Crystal & Symmetry & Case & expt. & Theory & Result \\
\hline
monoclinic Sc$_{3}$WN$_{4}$ & P2/c, #13 & - & - & PET-OMat-S (machine-learned potential) & lowest ω$_{opt}$(Γ) (< 0 if imaginary) -93.80 1/cm \\
orthorhombic IrAsTe & Pmn2$_{1}$, #31 & - & - & PBEsol & lowest ω$_{opt}$(Γ) (< 0 if imaginary) 95.27 1/cm \\
hexagonal TiAgAl & P6$_{3}$/mmc, #194 & - & - & PET-OMat-S (machine-learned potential) & lowest ω$_{opt}$(Γ) (< 0 if imaginary) 76.00 1/cm \\
perovskite potassium zinc trifluoride & - & +2.4% biaxial strain in the (110) plane & unstrained KZnF3 (Pm-3m): electronic permittivity = 2.17 (single crystal, infrared reflectivity at room temperature), refractive index = 1.53 (at 589 nm) & PBEsol & lowest ω$_{opt}$(Γ) (< 0 if imaginary) 96.46 1/cm; mean electronic dielectric constant ε$_{∞}$ 2.398; directionally averaged long-wavelength refractive index 1.549 \\